When 1T-chromium diselenide is calculated with HSE06 hybrid DFT, the theoretical bandgap is 0.00 eV. Experiment gives CrSe2 (1H (trigonal prismatic) monolayer, P63/mmc) a band gap of 0.75 eV (monolayer, film, nanostructure, scanning tunneling spectroscopy). When Be2Zn3S3Se2 (space group R3m) is calculated with r2SCAN meta-GGA, the cell volume per atom is 18.7 Å³/atom. We ran PET-OMAD-S (machine-learned potential) on AlGaPSb (space group Pmc21) and found that its elastic Debye temperature θ_D is 318.7 K. When Au4HfSc (space group P4/mmm) is calculated with r2SCAN meta-GGA, the theoretical bandgap is 0.00 eV. We ran r2SCAN meta-GGA on K2LiP (space group R3m) (remark: doubtful: two programs disagree under PBEsol) and found that its cell length c is 17.13 Å. We ran SevenNet-l3i5 (machine-learned potential) on Co3Ir5 (space group P4/mmm) and found that its C44 is 209.3 GPa, its Poisson's ratio (Hill) is 0.307, its speed of sound (longitudinal, polycrystalline) is 4.916 km s⁻¹, its transverse acoustic velocity v_T in polycrystalline form is 2.592 km s⁻¹ and its elastic Debye temperature θ_D is 365.1 K. We ran SevenNet-l3i5 (machine-learned potential) on AgCuScSn (space group F-43m) and found that its cell volume per atom is 18.5 Å³/atom. When C4HfTa2W (space group Pmm2) is calculated with r2SCAN-L, the electronic density of states near the Fermi level (within about 0.2 eV) is 0.312 states/eV per atom. We ran vdW-DF3-opt2 on strontium phosphide (Sr3P2) (space group P-3m1) and found that its formation energy from the elements is -1.12 eV/atom. Measurements on Sr3P2 (phase not stated) find a formation enthalpy of -152 kcal/mol (298 K). When AsB4N3 (space group P-43m) is calculated with PBEsol0, the cell volume per atom is 7.5 Å³/atom. We ran DFT (PBEsol) on InNi3Sn2 (space group P6/mmm) (remark: doubtful) and found that its electronic density of states near the Fermi level (within about 0.2 eV) is 0.360 states/eV per atom. When FGdTe (space group P4/nmm) is calculated with HSE06 hybrid DFT, the cell volume per atom is 21.2 Å³/atom. We ran DFT (PBEsol) on CaRhSi5 (space group P4/mmm) (on the lattice of CaRhAl5) and found that its mean distance to the closest neighbouring atom is 2.649 Å and its average first-shell bond length around the Si site is 2.913 Å. When CaCuLa2 (space group P4/mmm) is calculated with WC (remark: doubtful), the Fermi-surface average of v_F is 2.301 10⁵ m/s. When NaCl-type magnesium selenide (-4.5% uniaxial strain along [111], other dimensions held) is calculated with PET-OMAD-S (machine-learned potential), the strain energy E_s is 15.89 meV/atom and the uniaxial stress (tension positive) is -5.747 GPa. When Mg2S3SeSi (space group P1) is calculated with r2SCAN meta-GGA (remark: doubtful), the direction-averaged hole mass m_h (harmonic mean) is 1.343 m_0. We ran HSE06 hybrid DFT on AlIn4N5 (space group R3m) and found that its crystallographic density D_x is 6.401 g/cm³, its mean distance to the closest neighbouring atom is 2.069 Å, its a-axis length is 3.436 Å, its cell length c is 42.35 Å and its average of the 4 shortest interatomic distances from the N site is 2.110 Å. When wolframite indium tantalate (space group P2/c) (+1% uniaxial strain along [010]) is calculated with r2SCAN meta-GGA, the a-axis length is 4.818 Å, the b-axis lattice constant is 5.857 Å, the cell length c is 5.161 Å, the crystallographic density D_x is 8.205 g/cm³, the mean distance to the closest neighbouring atom is 1.963 Å and the d_min(Ta–first shell) is 1.893 Å. In the lab, InTaO4 (wolframite, P2/c) shows a = 4.826, b = 5.775, c = 5.155 Å (powder XRD, on the paper's own axes). When Sc2RuIn (space group P4/mmm) is calculated with PET-OMAD-S (machine-learned potential), the cell volume per atom is 18.7 Å³/atom. As measured, it has a volume of 19.23 Å³/atom (293 K, diffraction). We ran BEEF-vdW on NbO4W (space group P2/m) and found that its formation energy from the elements is -1.88 eV/atom. We ran DFT (PBEsol) on AlCu2Mg2 (space group Immm) and found that its intrinsic resistivity at 300 K is 6.3 μΩ cm. When CaO6Sc2Sn (space group R3) is calculated with MACE-MPA-0 (machine-learned potential), the K_0 is 146 GPa. When AgAl2CuS4 (space group I-42m) is calculated with DFT (PBEsol), the C13 is 72.58 GPa, the C33 is 105.9 GPa, the C44 is 34.88 GPa, the Poisson's ratio (Hill) is 0.357, the speed of sound (longitudinal, polycrystalline) is 5.654 km s⁻¹ and the transverse acoustic velocity v_T in polycrystalline form is 2.662 km s⁻¹. When ZrNbCN (space group P4/mmm) is calculated with DFT-LDA, the cell volume per atom is 11.2 Å³/atom.